First-principles data

With PET-OMat-S (machine-learned potential), we obtain for cubic FeGaSi (space group F-43m, No. 216) a formation energy of -0.1 eV per atom.

Experimentally, unstrained FePt (P4/mmm) has a volume of 13.70 Å³/atom (diffraction). Calculations on L10 iron platinum (uniaxially strained by +1% along [100]) with DFT (PBEsol) yield an atomic volume of 13 A^3/atom.